W2Ta [I4/mmm] | PET-MAD-S 1.6 (machine-learned potential) | mean atomic volume 17 Å³ per atom
zinc-blende InSb [F-43m] | GGA-PBEsol | polycrystalline shear modulus in the Voigt-Reuss-Hill approximation 20.67 GPa | VRH Young's modulus 53.39 GPa | elastic modulus C11 61.06 GPa | elastic modulus C12 33.42 GPa | elastic modulus C44 27.09 GPa | VRH Poisson's ratio 0.291; vs measured: shear modulus = 23 GPa (isotropic average), Young's modulus = 61.9 GPa (zincblende, isotropic polycrystal average), C11 = 66.69 GPa (single crystal, 300 K), C12 = 36.7 GPa (single crystal, 298 K, adiabatic), C44 = 30.2 GPa (ZnS type, single crystal, adiabatic), Poisson's ratio = 0.298 (isotropic average of measured elastic constants)
MgCdS2 [P3m1], +3% uniaxial strain along [0001], other dimensions held | GGA-PBEsol | total energy per atom referenced to zero strain 5.462 meV/atom | uniaxial stress σ (positive in tension) 2.661 GPa
diamond cubic Sn, P = 6 GPa | AM05 (remark: without LO-TO splitting) | top zone-centre optical mode 211 1/cm; vs measured: Sn (diamond cubic (alpha-Sn), Fd-3m): highest zone-centre phonon = 198 cm⁻¹ (film, 300 K, Raman spectroscopy)